Computed values

Task: estimate the DFT (PBEsol) result for orthorhombic Sn5Ge2Si3 in Imm2.
Answer: atomic volume 27.4 Å^3/atom

Task: estimate the HSE06+D3(BJ) result for trigonal Sn3S5Se in P31m.
Answer: CBM effective mass 0.36 mₑ

Task: estimate the r2SCAN meta-GGA result for LaYIr4 in F-43m.
Answer: ΔE_f -0.80 eV per atom

Task: estimate the AM05 result for Ti2Ni3Al in P4/mmm.
Answer: ΔE_f -0.47 eV per atom

Task: estimate the r2SCAN meta-GGA result for triclinic MgHgPb2As3P in P1 (on the lattice of MgHgSn2As3P) (remark: without LO-TO splitting).
Answer: highest Γ-point phonon frequency 369 cm⁻¹

Q: What does DFT (PBEsol) give for hexagonal NbRu2 in P-6m2?
A: The ρ is 11.13 g/cm3, the mean nearest-neighbor separation is 2.681 angstrom, the a-axis length is 2.759 angstrom, the unit-cell parameter c is 13.36 angstrom and the mean distance d_avg of the 12 nearest atoms from the Nb site is 2.780 angstrom.

Task: estimate the PET-MAD-S 1.6+D3(BJ) (machine-learned potential) result for BiSAt in P21/m (+4.5% uniaxial strain along [100], other dimensions held).
Answer: E_strain 3.468 meV per atom and uniaxial stress σ (positive in tension) 0.648 GPa

Q: What does HSE12 give for monoclinic GaAl3N4 in C2/m (-3% biaxial strain in the (001) plane, other dimensions held)?
A: The calculated lowest direct bandgap is 6.177 eV.
Experiment gives Al0.75Ga0.25N (alloy, wurtzite, P63mc) a band gap of 5.25 eV (film, 300 K, deep-UV photoluminescence).